Formula; Space group; System; Method; Remark; Result; experiment
FeCoMnNi; Pmmm; +1% uniaxial strain along [100]; DFT (PBE); -; "N(E) within ~0.2 eV of EF 1.343 states/eV per atom; mean Fermi speed 2.595 10⁵ m/s; DOS spin polarization near EF 37.64 %; maximum spin magnetic moment on a single atom 1.676 μ_B"; -
TiSSe; -; nanosheet; DFT (PBEsol); -; "average nearest-neighbor distance ⟨dNN⟩ 2.441 Å; out-of-plane distance between the outermost atoms 2.975 Å; cell length a 3.407 Å; avg. NN distance at the Ti site (6 neighbors) 2.469 Å"; -
Al3O4; #74; -; MACE-MPA-0 (machine-learned potential); doubtful: it relaxed to a cell whose proportions differ from the given one's by over 8%; frequency of the lowest Γ-point optical mode (negative values denote imaginary frequencies) 203.1 cm^-1; -
YMg2; #191; -; BLYP; -; volume 27 Å³ per atom; YMg2 (P63/mmc): volume = 25.65 Å³/atom (diffraction)